DFT results

1. GdNiAl2 (No. 63): DFT (r2SCAN) volume 18.0 A^3/atom
2. K3Bi2Br9 (P1): r2SCAN+rVV10 volume 35.1 A^3/atom
3. CsCuI3 (No. 139): DFT (r2SCAN) volume 39.2 A^3/atom
4. K2MnP2O7 (No. 113): r2SCAN+U volume 15.3 A^3/atom
5. Cs2NiSbAs (No. 11): DFT (r2SCAN) volume 35.2 A^3/atom
6. BaAg2F8 (I422): DFT (r2SCAN) volume 17.6 A^3/atom
7. Ho3Hg (No. 26): DFT (r2SCAN) volume 28.1 A^3/atom
8. BiMgS2Br (No. 12): DFT (r2SCAN) volume 24.1 A^3/atom
9. Nd5Fe4Ni15B6 (No. 191): DFT (r2SCAN) volume 12.7 A^3/atom
10. Hf2Se (No. 194): DFT (r2SCAN) volume 20.9 A^3/atom
11. FeSbO3 (No. 54): DFT (r2SCAN) volume 13.8 A^3/atom
12. GdCoIn5 (No. 123): DFT (r2SCAN) volume 22.2 A^3/atom
13. FeOF (No. 74): r2SCAN+U volume 25.6 A^3/atom
14. (PI4)(PO2I2) (No. 1): optB86b-vdW volume 35.2 A^3/atom
15. CaMg2SbAs (P3m1): DFT (r2SCAN) volume 25.9 A^3/atom
16. Th4Pa3Ru3 (No. 186): DFT (r2SCAN) volume 25.5 A^3/atom
17. Cs2PoCl6 (No. 186): r2SCAN+rVV10 volume 31.6 A^3/atom
18. CaCrCl4 (No. 2): r2SCAN+rVV10 volume 25.1 A^3/atom
19. Fe2O(OH)2Cl2 (No. 12): r2SCAN+rVV10 volume 13.1 A^3/atom
20. C2F (No. 164): r2SCAN+rVV10 volume 7.2 A^3/atom
21. CsCl-type UAs: DFT (r2SCAN) volume 22.2 A^3/atom; vs observed: UAs (Fm-3m): volume = 23.96 Å³/atom (diffraction)
22. LiMn2Te2I (Cmc21): DFT (r2SCAN) volume 32.4 A^3/atom
23. OsIrCu2Zn4 (No. 38): DFT (r2SCAN) volume 13.0 A^3/atom
24. Na2Si(BO3)2 (R-3m): r2SCAN+rVV10 volume 9.2 A^3/atom
25. LiAlV4O6 (C2): r2SCAN+U volume 9.4 A^3/atom
26. K2Mn2(SO4)3 (No. 19): r2SCAN+U volume 13.5 A^3/atom; vs observed: volume = 13.47 Å³/atom (diffraction)
27. Li3AsSe4 (No. 215): DFT (r2SCAN) volume 23.9 A^3/atom
28. CsGaH4 (No. 216): DFT (r2SCAN) volume 20.5 A^3/atom
29. TiO2 (No. 62): DFT (PBE) volume 17.0 A^3/atom; vs observed: TiO2 (P42/mnm): volume = 10.41 Å³/atom (diffraction)
30. Bi2Al5Se8Br5 (No. 156): r2SCAN+rVV10 volume 28.1 A^3/atom
31. Li2Ca (P63/mmc): DFT (r2SCAN) volume 29.0 A^3/atom; vs observed: Li2Ca (Fd-3m): volume = 28.94 Å³/atom (diffraction)
32. GdLuSeS (No. 160): DFT (r2SCAN) volume 22.0 A^3/atom